First-principles data

Compound  Space group  Theory  Result  experiment
BaCa3  P63/mmc  r²SCAN  average volume per atom 48.6 Å³/atom  -
CsFeO2  I-42d  PBE0  maximum magnetic moment on an individual atom 3.71 Bohr magnetons; magnetisation μ_0M 0.00 T; energy of the lowest non-ferromagnetic order relative to the ferromagnetic state -333 meV per magnetic atom  CsFeO2 (Pbca): ordered moment = 3.9 μB (for Fe, neutron powder diffraction)